DFT results

r2SCAN predicts that ScAlTa<sub>2</sub>O<sub>8</sub> [#3] has an E<sub>onset</sub> (α = 10 μm⁻¹) of 4.787 eV, a 589 nm reflectivity of 14.31 %, a refractive index at 589 nm of 2.217, a k at 589 nm of 0.000, a refractive index at 193 nm of 2.337 and a k at 193 nm of 1.492.
rev-vdW-DF2 gives HgCdSTe [#160] (remark: without LO-TO splitting) a highest-frequency Γ mode without LO–TO splitting of 246 cm⁻¹.
PBEsol predicts that BaPt<sub>2</sub>As [#122] has a volume of 27 Å³/atom.
PET-MAD-S 1.6+D3(BJ) (machine-learned potential) predicts that WMoAs2Br2 [P3m1] (-2% biaxial strain in the (0001) plane) has a volume of 20 Å³/atom.
PBEsol gives Sc<sub>2</sub>CrNi<sub>9</sub> [#123] an electronic density of states near the Fermi level (within about 0.4 eV) of 0.860 states/eV per atom, a spin polarization near the Fermi level of 30.18 % and a highest spin magnetic moment among all atomic sites of 1.155 Bohr magnetons.
PBEsol predicts that Hg5S3Se2 [Cm] (+2.4% uniaxial strain along [010]) has a volume of 27 Å³/atom.
PBEsol gives La<sub>6</sub>GaPb<sub>2</sub> [#38] (remark: doubtful: it relaxed to a cell whose proportions differ from the given one's by over 8%) a volume of 31 Å³/atom.
PBEsol gives YScCO [P63mc] (on the lattice of YAlCO) an E<sub>onset</sub> (α = 10 μm⁻¹) of 1.796 eV, a 589 nm reflectivity of 34.59 %, a refractive index at 589 nm of 3.675, a k at 589 nm of 0.787, a refractive index at 193 nm of 2.264 and a k at 193 nm of 1.116.
PBEsol predicts that BaSr<sub>3</sub>O<sub>3</sub> [#44] ((001) in-plane biaxial strain of -0.5%) has a theoretical minimum vertical band gap of 0.292 eV.
PBEsol predicts that Mn6ZnSn [Pm] (at 8 GPa) has an a of 5.159 Å, a b-axis lattice constant of 4.122 Å, a lattice constant c of 5.207 Å, a density of 8.872 g/cc, a ⟨d<sub>NN</sub>⟩ of 2.438 Å and a d<sub>min</sub>(Zn–first shell) of 2.535 Å.
r2SCAN gives Au2SnBi [Pmma] (remark: doubtful) an electronic density of states near the Fermi level (within about 0.4 eV) of 0.386 states/eV per atom.
r2SCAN gives Li3ScBi2 [P-3m1] an electronic density of states near the Fermi level (within about 0.2 eV) of 0.125 states/eV per atom.
WC predicts that ZrPd<sub>2</sub>In [#225] has a c<sub>44</sub> of 66.63 GPa, an isotropic Poisson ratio (VRH) of 0.378, a longitudinal sound speed in the polycrystalline material of 4.623 km s⁻¹, a shear sound speed (polycrystalline) of 2.045 km s⁻¹ and a Debye temperature from elastic constants of 264.1 K. Experimentally, ZrPd2In (Fm-3m) has a Debye temperature of 236 K (Heusler, ceramic, calorimetric, specific heat).
GW (G₀W₀@HSE06) gives K<sub>3</sub>AlF<sub>6</sub> [#87] (fixed Rb<sub>3</sub>AlF<sub>6</sub> cell) a theoretical minimum vertical band gap of 10.60 eV.
PET-OMat-S (machine-learned potential) predicts that Pb<sub>3</sub>SnCd<sub>2</sub>Te<sub>6</sub> [#156] has an E<sub>f</sub> of -0.3 eV/atom.
LDA gives NbTaGe [#129] an electronic density of states near the Fermi level (within about 0.2 eV) of 0.534 states/eV per atom.
PBEsol gives TiCoCu [I4mm] (at 7.5 GPa) a net magnetic moment μ of 0.1 μ_B/atom.
GW (G₀W₀@r²SCAN) predicts that C10H8BrN3O2 [P21/m] (+1% biaxial strain in the (001) plane) has a theoretical minimum vertical band gap of 4.986 eV.
PBEsol+SOC predicts that CeIrAl<sub>4</sub>Ge<sub>2</sub> [#123] has a net magnetic moment μ of 0.1 μ_B/atom.
SevenNet-0 (machine-learned potential) predicts that InGeTe<sub>2</sub> [#123] has an E<sub>f</sub> of -0.2 eV/atom.
MACE-MPA-0 (machine-learned potential) predicts that Cu<sub>2</sub>ZnSiS<sub>2</sub>Se<sub>2</sub> [#42] (remark: without LO-TO splitting) has a highest-frequency Γ mode without LO–TO splitting of 421 cm⁻¹.
MACE-MPA-0 (machine-learned potential) predicts that GaAl2P3 [P3m1] (+1.6% uniaxial strain along [0001], other dimensions held) has an elastic strain energy of 2.749 meV atom⁻¹ and a uniaxial tensile stress (negative in compression) of 2.627 GPa.
r2SCAN predicts that ZnPb<sub>2</sub>SnTe<sub>4</sub> [#10] has a density of 7.378 g/cc, a ⟨d<sub>NN</sub>⟩ of 3.067 Å, an a of 7.661 Å, a b-axis lattice constant of 4.440 Å, a lattice constant c of 7.770 Å and a β (conventional cell) of 109.2 degrees.
HSE06 predicts that YSc<sub>2</sub>InN [#123] (remark: doubtful: it includes the strain energy of another functional's geometry) has an E<sub>f</sub> of -1.2 eV/atom.